ScGa2AlN4 in Pm / DFT-PBEsol / computed lowest direct bandgap: 2.759 eV
orthorhombic iron disilicide, (010) in-plane biaxial strain of -2% / DFT-PBEsol / computed lowest direct bandgap: 0.889 eV; vs measured: unstrained FeSi2 (beta-FeSi2, Cmce): smallest direct gap = 0.89 eV (single crystal, 80 K, photoconductivity)
CuZnInSe3 in Cm / PBEsol0 / computed lowest direct bandgap: 1.513 eV
La7YO12 in Pm, under an applied pressure of 12 GPa / hybrid DFT (HSE06) / computed lowest direct bandgap: 3.955 eV / 50th-percentile optical transition energy: 10.25 eV
KVCl6 in F-43m / AM05 / computed lowest direct bandgap: 0.881 eV
Ba6MoWO12 in R-3, ε_biax = +2% in the (10-10) plane, all other strains zero / TPSS / computed lowest direct bandgap: 2.772 eV
Al2B4As3PSb2 in Cm, -3% [010] uniaxial strain / hybrid DFT (HSE06) / computed lowest direct bandgap: 0.862 eV / directional harmonic mean hole mass ⟨1/m_h*⟩⁻¹: 0.269 m0 / energy difference ΔE with respect to the unstrained lattice: 10.15 meV per atom / σ_uniaxial (tensile > 0): -6.254 GPa
Na3TaF8 in C2/c / evGW0@r²SCAN / computed lowest direct bandgap: 10.08 eV
C13H10N4S5 in C2 / DD-RSH-CAM / computed lowest direct bandgap: 1.506 eV
SiGe in P3m1 / GW (G₀W₀@HSE06) / computed lowest direct bandgap: 1.571 eV
Pb3SnCd2S6 in P-3m1 / DFT (r2SCAN) (remark: doubtful) / computed lowest direct bandgap: 0.768 eV
C40 CrSi2 in P6222 / DFT (LDA) / computed lowest direct bandgap: 0.505 eV; vs measured: smallest direct gap = 0.67 eV (optical absorption)
BaSrHfS4 in Cmmm, (001) in-plane biaxial strain of +0.5% / M08-HX / computed lowest direct bandgap: 3.975 eV
CdTiO3 in Pmc21 / hybrid DFT (HSE06) / computed lowest direct bandgap: 3.822 eV; vs measured: CdTiO3 (Pnma): band gap = 2.8 eV (powder, diffuse reflectance)
B3N2P in Fmm2, under an applied pressure of 1 GPa / PBE0 / computed lowest direct bandgap: 2.129 eV / 50th-percentile optical transition energy: 7.187 eV
Tl3WO3F3 in R3 / DD-r²SCANH / computed lowest direct bandgap: 5.904 eV